Computed values

[DFT-PBEsol] Al2NP in R3m, (11-20) surface plane, 3.5 Å film: theoretical band gap = 2.60 eV
[DFT-PBEsol] Si2CGe in Pmn21, (100) surface plane, 6.5 Å film: theoretical band gap = 0.48 eV
[HSE06@PBE] HfO2, slab cut parallel to the (001) plane, about 10 Å thick, with Se for the outermost O: theoretical band gap = 3.34 eV
[HSE03] In3GaSe4 in Pm, sheet, 1 layer: theoretical band gap = 2.22 eV
[DFT-r2SCAN] 4H-SiC, (10-10) surface plane, 10.7 Å film, hydrogen-capped: theoretical band gap = 2.95 eV [measured: bulk SiC (4H, P63mc): band gap 3.3 eV (approximate)]
[PW91] ordered CuHg0.5Zn0.5 in Pmmm: theoretical band gap = 0.00 eV
[rev-vdW-DF2] rhombohedral CrCl3 in R-3: theoretical band gap = 1.60 eV [measured: optical gap 1.76 eV (single crystal, low-temperature absorbance)]
[B3LYP] cubic BSb: theoretical band gap = 1.95 eV
[HSE06@PBE] Al6AsPN4 in Cm: theoretical band gap = 3.04 eV
[B3LYP] Al2AsBi in P3m1 (remark: doubtful: the run may have ended in a false, metastable or unconverged electronic or spin state): theoretical band gap = 0.00 eV
[GW (G0W0@PBE)] CsSnI2Br perovskite in P4/mmm: theoretical band gap = 0.83 eV [measured: CsSnI2Br (phase not stated): optical gap 1.37 eV (Tauc plot)]
[PBE0] rhombohedral NaNbO3 in R3c: theoretical band gap = 4.84 eV [measured: NaNbO3 (Pbcm): band gap 3.4 eV (photoconductivity)]
[LDA (VWN)] TiTaRu2 in Fm-3m, (110) surface plane, 4.4 Å film: theoretical band gap = 0.00 eV
[DFT-PBEsol] ordered W0.5Mo0.5O3 in Pm, two-dimensional structure, 2 layers: theoretical band gap = 0.66 eV
[PBEsol0] In2Ga3BAl2P8 in Pm: theoretical band gap = 2.15 eV
[DFT-HSE06] AlBN2 in P3m1, (11-20) surface, 8.6 Å film: theoretical band gap = 3.84 eV
[DFT-PBEsol] L12 Pt3Ga in Pm-3m: theoretical band gap = 0.00 eV
[PW91] TiSi in Cmmm, (010) surface, 12.4 Å film: theoretical band gap = 0.00 eV [measured: bulk TiSi (Pnma): band gap 0 eV (metallic, no gap)]
[DFT-PBE] YN, slab cut parallel to the (001) plane, about 12 Å thick (remark: doubtful: the gap is so narrow that the bands may be crossed or inverted): theoretical band gap = 0.13 eV
[DFT-PBEsol] HfTa2O6 in P-3m1: theoretical band gap = 0.00 eV
[HSE06@PBE] ordered GeS0.5Te0.5 in Cm, (010) surface plane, 8.0 Å film: theoretical band gap = 1.20 eV
[DFT-PBEsol] ordered Cs1.5Rb0.5LiInCl6 in R3m: theoretical band gap = 3.35 eV
[HSE06@PBE] corundum-type In2O3 in R-3c, (0001) surface plane, 9.8 Å film: theoretical band gap = 2.72 eV [measured: bulk In2O3 (corundum type, R-3c): band gap 3.0 eV (approximate)]
[HSE06@PBE] ordered KCl0.5I0.5 in R-3m, (11-20) surface plane, 9.1 Å film: theoretical band gap = 4.70 eV
[DFT-r2SCAN] HfW in Cmmm, (100) surface plane, 10.0 Å film: theoretical band gap = 0.00 eV
[HSE06@PBE] KYS2 in R-3m, (11-20) surface plane, 8.1 Å film: theoretical band gap = 3.68 eV [measured: KYS2 (R-3m): band gap 4.01 eV (doped, band edge in photoluminescence excitation)]
[DFT-r2SCAN] Al3AsSb2 in Imm2: theoretical band gap = 1.33 eV
[HSEsol] BiSbS3, two-dimensional structure: theoretical band gap = 1.22 eV
[HSE03] MgO in F-43m: theoretical band gap = 4.94 eV [measured: MgO (Fm-3m): band gap 7.8 eV]
[DFT-HSE06] rock-salt AgCl in Fm-3m, (110) surface plane, 9.6 Å film: theoretical band gap = 2.42 eV [measured: bulk AgCl (Fm-3m): band gap 3.2 eV (298 K)]
[HSE06@PBE] layered hexagonal AlN, (10-10) surface plane, 8.6 Å film: theoretical band gap = 2.86 eV [measured: bulk AlN (2H, P63mc): band gap 6.2 eV (direct)]
[DFT-PBEsol] Ni2InSb in Pmn21: theoretical band gap = 0.00 eV